First-principles data

compound, space group, system, method, remark, result, measured
MgZnZr4O10, Amm2, -, DFT (PBE), -, bulk modulus B 144 GPa, -
Al2RuFeO6, R3, +1.5% biaxial strain in the (0001) plane, DFT (PBEsol), doubtful, perpendicular strain ε_⊥ along the (0001) normal -1.317 %, -
ZrTiS2Se2, P3m1, -, DFT (LDA), -, lowest Γ-point phonon frequency excluding acoustic modes (imaginary reported as negative) 31.24 cm^-1, -
Sr2YInTe5, Cmc21, -, DFT (r2SCAN), -, hole effective mass (harmonic mean over directions) 0.469 m_e, -
cubic perovskite strontium hafnium oxide, -, at 4 GPa, rSCAN, without LO-TO splitting, ω_max(Γ) 631 cm^-1, -
arsenic(III) selenide (As2Se3), -, "sheet, +2.4% biaxial strain in its plane", PBE+D3, -, valence band maximum below the vacuum level 5.55 eV, -
ZrCr3N4, Cmmm, at 9 GPa, CHGNet 0.3.0 (machine-learned potential), -, V/N 9.1 Å³ per atom, -
Ca6BiSiN2, Fm-3m, -, MACE-MPA-0 (machine-learned potential), without LO-TO splitting, ω_max(Γ) 321 cm^-1, -
Al2Cu, P-3m1, -1% biaxial strain in the (0001) plane, PET-OMat-S (machine-learned potential), -, strain energy per atom 1.508 meV/atom; mean in-plane stress σ_∥ (positive = tensile) -1.653 GPa, -
NbMoCN, P3m1, +1.5% uniaxial strain along [0001], DFT (r2SCAN), -, V/N 10.6 Å³ per atom, -
elemental tin (Sn), Imma, -4.5% biaxial strain in the (001) plane, DFT (PBE), doubtful, strain energy per atom 41.85 meV/atom, -
hcp elemental ruthenium, -, -, PBE+rVV10L, without LO-TO splitting, ω_max(Γ) 258 cm^-1, -
Hf3S4Se2, -, "sheet, +1% uniaxial strain in its plane, at right angles to a shortest lattice vector", PBE0@PBE, -, calculated E_g (direct) 2.694 eV, -
BiNbTe5, Pm, on the lattice of TaNbTe5, DFT (PBE), -, average DOS within approximately ±0.2 eV of the Fermi level 0.728 states/eV per atom, -
cubic K3Sb, Fm-3m, -, PET-OMAD-S (machine-learned potential), -, bulk modulus B 13 GPa, -
BaYbPCl, R3m, -, DFT (PBE), -, V/N 30.3 Å³ per atom, -
rock-salt yttrium monosulphide, -, at 3 GPa, DFT (r2SCAN), -, average DOS within approximately ±0.2 eV of the Fermi level 0.406 states/eV per atom; average v_F 9.597 10⁵ m/s, -
B1 hafnium(III) nitride, -, -, DFT (PBEsol), -, average DOS within approximately ±0.2 eV of the Fermi level 0.312 states/eV per atom; average v_F 10.72 10⁵ m/s, -
Al2InGaO6, P-6m2, -, DFT (PBEsol), -, V/N 10.9 Å³ per atom, -
cubic BaZrO3, Pm-3m, +1.5% biaxial strain in the (001) plane, DFT (PBE), -, volumetric mass density 5.910 g/cm^3; mean NN distance 2.302 Å; minimum first-shell coordination distance d_min of Ba 3.006 Å; longest Ba bond length in the first coordination shell 3.040 Å; perpendicular strain ε_⊥ along the (001) normal -0.779 %, unstrained BaZrO3 (Pm-3m): density = 6.26 g/cm³ (pycnometry)
W2MoSi6, C222, -1% biaxial strain in the (010) plane, DFT (PBEsol), -, lowest Γ-point phonon frequency excluding acoustic modes (imaginary reported as negative) 159.2 cm^-1, -
In2AgZn, Fm-3m, -, PET-OMAD-S (machine-learned potential), -, formation energy per atom 0.10 eV/atom, -
NiCdO4, Imma, at 6 GPa, DFT (PBEsol), -, V/N 12.5 Å³ per atom, -
NiCu2Al, P2/m, -, revTPSS, -, V/N 11.6 Å³ per atom, -
α-wolfram, -, -, TPSS, -, second-order elastic constant C44 160.0 GPa; ν_H 0.284; polycrystalline longitudinal sound velocity 5.307 km/s; isotropic aggregate V_S 2.914 km/s; Debye temperature from elastic wave velocities 383.8 K, "C44 = 152 GPa (single crystal, 298 K), Poisson's ratio = 0.27 (polycrystal, 298 K, typical value, isotropic), longitudinal speed of sound = 5.2 km/s (298 K), transverse speed of sound = 2.884 km/s (300 K, isotropic average from single-crystal elastic constants), Debye temperature = 383 K (calorimetric, low-temperature limit)"
Li2SeO3, Cc, -, MACE-MPA-0 (machine-learned potential), without LO-TO splitting, ω_max(Γ) 755 cm^-1, -
GaAlO3, R32, -2.4% biaxial strain in the (10-10) plane, DFT (r2SCAN), -, V/N 8.8 Å³ per atom, -
plumbous oxide (PbO), -, sheet, rVV10, -, valence band maximum below the vacuum level 4.88 eV, -
lithium indate (LiInO2), I41/amd, -, DFT (r2SCAN), -, V/N 10.9 Å³ per atom, -
cubic double perovskite barium iron molybdenum oxide, -, -, DFT (PBEsol), -, average DOS within approximately ±0.2 eV of the Fermi level 0.206 states/eV per atom; degree of spin polarisation around E_F -100 %; largest local spin magnetic moment μ_spin 3.663 Bohr magnetons, "ordered moment = 4.1 μB (for Fe, 10 K, neutron powder diffraction)"
BaPbZr2O6, Amm2, -, MACE-MPA-0+D3(BJ) (machine-learned potential), -, lowest Γ-point phonon frequency excluding acoustic modes (imaginary reported as negative) 40.22 cm^-1, -
Pb2ZrRuO6, P4/mmm, -, DFT (PBE), -, average DOS within approximately ±0.2 eV of the Fermi level 0.353 states/eV per atom; degree of spin polarisation around E_F -32.19 %; largest local spin magnetic moment μ_spin 1.163 Bohr magnetons, -